Simulation summary

## monoclinic Ga2AlPAs2 (Cm), -1% biaxial strain in the (001) plane
PET-OMAD-S (machine-learned potential) results
energy relative to the unstrained cell: 1.735 meV/atom
mean in-plane stress, positive in tension: -1.273 GPa

## orthorhombic Zr4O7Se (Pmm2)
MACE-MPA-0 (machine-learned potential) results
volume: 14 Å³ per atom

## HfZr3O8 (C222), +2.25% biaxial strain in the (001) plane, other dimensions held
PBE results
mean electron mass: 0.70 electron masses

## monoclinic Sc4YN5 (C2/m)
r2SCAN results
computed smallest direct gap: 1.182 eV

## trigonal IrCo2 (P-3m1)
PBEsol results
remark: not the ground state
longitudinal speed of sound in a polycrystal: 5.662 km/s
transverse speed of sound in a polycrystal: 3.182 km/s
elastic Debye temperature: 461.2 K

## trigonal InB2N2Sb (P3m1), at 3 GPa
r2SCAN+rVV10 results
volume: 12 Å³ per atom

## Pb4S3Se (P2/c)
SevenNet-l3i5 (machine-learned potential) results
transverse speed of sound in a polycrystal: 1.773 km/s
elastic Debye temperature: 194.5 K

## NiMn (R-3m)
PBE results
remark: doubtful
net moment: 0.4 μB per atom

## hexagonal thallium metal (Tl) (P6_3/mmc), -0.5% biaxial strain in the (0001) plane
PBE results
remark: doubtful: the k-mesh, or the interpolation on it, may be too coarse
volume: 31 Å³ per atom
experiment: unstrained Tl (P63/mmc): volume 28.04 Å³/atom (5 K, diffraction)

## Fe2PtNi (Pmmm)
PET-OMat-S (machine-learned potential) results
volume: 13 Å³ per atom

## ErAs (Fm-3m)
PBEsol results
remark: not the ground state
lattice constant a: 5.729 Å
density: 8.556 g/cm³
mean distance to the nearest neighbour: 2.864 Å
experiment: a = 5.732 Å

## rhombohedral NaNbSe3 (R3c)
MACE-MPA-0+D3(BJ) (machine-learned potential) results
energy of formation: -0.7 eV per atom

## SnO (Pmn21), -1% uniaxial strain along [001]
PET-OMat-S+D3(BJ) (machine-learned potential) results
energy relative to the unstrained cell: 0.140 meV/atom
uniaxial stress, positive in tension: -0.215 GPa

## monoclinic Hf5Zr2C7 (C2/m), -1% biaxial strain in the (100) plane
PBEsol results
lattice constant a: 10.91 Å
lattice constant b: 3.237 Å
lattice constant c: 9.711 Å
density: 11.29 g/cm³
mean distance to the nearest neighbour: 2.288 Å
shortest distance from Zr to its first shell of neighbours: 2.303 Å

## cubic Sc3LaN (Pm-3m)
PBEsol results
density of states within about 0.2 eV of the Fermi level: 1.165 states/eV per atom

## orthorhombic Sr3BaHF7 (Amm2)
SevenNet-0 (machine-learned potential) results
volume: 18 Å³ per atom

## orthorhombic Ta3CN2 (Amm2), -2.4% biaxial strain in the (001) plane
PET-OMat-S (machine-learned potential) results
energy relative to the unstrained cell: 27.15 meV/atom
mean in-plane stress, positive in tension: -15.82 GPa

## trigonal Pd2AgSn2 (P3m1)
PBEsol results
density of states within about 0.2 eV of the Fermi level: 0.327 states/eV per atom

## orthorhombic InGaAlAs3 (Imm2)
MS2 results
remark: doubtful: it includes the strain energy of another functional's geometry
energy of formation: -0.4 eV per atom

## rhombohedral Mg6ZnS7 (R-3m), +0.75% uniaxial strain along [0001]
PBE results
computed smallest direct gap: 2.206 eV

## tetragonal TmAg2B2C (I4/mmm)
SevenNet-l3i5 (machine-learned potential) results
bulk modulus: 150 GPa

## rhombohedral GaAlSb2 (R3m), +3.38% shear strain between [1-100] and [11-20]
PBE results
energy relative to the unstrained cell: 3.410 meV/atom
shear stress: 1.058 GPa

## Y3Sc3FeSb2 (Amm2), +2% uniaxial strain along [010], other dimensions held
vdW-DF-C09 results
density of states within about 0.2 eV of the Fermi level: 1.037 states/eV per atom
energy relative to the unstrained cell: 3.264 meV/atom
uniaxial stress, positive in tension: 2.125 GPa

## Fe3CoB4 (Pm)
SevenNet-l3i5 (machine-learned potential) results
shear modulus (Hill average): 95.95 GPa
Young's modulus (Hill average): 254.8 GPa